First-principles data

| Crystal | Space group | System | Method | Remark | Result | measured |
|---|---|---|---|---|---|---|
| cubic GaLaO3 | - | - | HSE06@PBE | - | calculated lowest direct bandgap 5.279 eV | GaLaO3 (Pnma): band gap 4.4 eV |
| Nb2TaC3 | R32 | uniaxial strain ε = +3% along [0001] | PET-MAD-S 1.6 (machine-learned potential) | - | total energy per atom referenced to zero strain 15.59 meV/atom; uniaxial normal stress (compression negative) 13.26 GPa | - |
| NiCuIn3 | P3m1 | -0.5% uniaxial strain along [1-100] | PBEsol | - | unit-cell edge length a 4.422 angstrom; c 5.275 angstrom; ρ 8.642 g/cm^3; average nearest-neighbor distance 2.625 angstrom; shortest center-to-vertex distance in the Cu coordination polyhedron 2.630 angstrom; maximum distance from Cu to its first-shell neighbors 2.965 angstrom | - |
| B2 FeCo | - | uniaxial strain ε = -3% along [110] | r²SCAN | - | net spin moment 2.4 μB per atom | unstrained FeCo (Pm-3m): saturation moment per atom 2.5 μB (0 K) |
| CrTi3N | Pm-3m | under 1.5 GPa pressure | RPBE | - | D(E) averaged from about 0.2 eV below to about 0.2 eV above EF 1.004 states/eV per atom; spin polarisation near the Fermi level 11.79 %; largest atomic spin magnetic moment 2.058 μB | - |
| MoSi3C4 | P3m1 | - | SCAN | doubtful: it includes the strain energy of another functional's geometry | formation energy from the elements -0.1 eV/atom | - |
| Sn2Ni2CuAg3 | P-4m2 | - | PBE | doubtful: it includes the strain energy of another functional's geometry | formation energy from the elements 0.1 eV/atom | - |
| MgZnO2 | P3m1 | +3% biaxial strain in the (0001) plane | rSCAN | - | volume per atom 12 Å³/atom | - |
| ZnS | P63mc | - | r²SCAN | - | volume per atom 20 Å³/atom | volume 19.78 Å³/atom (16-layer polytype, diffraction) |
| ZnMn3ScO8 | P63mc | - | r²SCAN | - | net spin moment 0.8 μB per atom | - |
| HfTi2Sr3O9 | P4/mmm | - | revPBE+U | - | CBM effective mass 0.74 m0 | - |
| ZnMg2O3 | P-3m1 | uniaxial strain ε = -2% along [0001] | SevenNet-0 (machine-learned potential) | - | volume per atom 10 Å³/atom | - |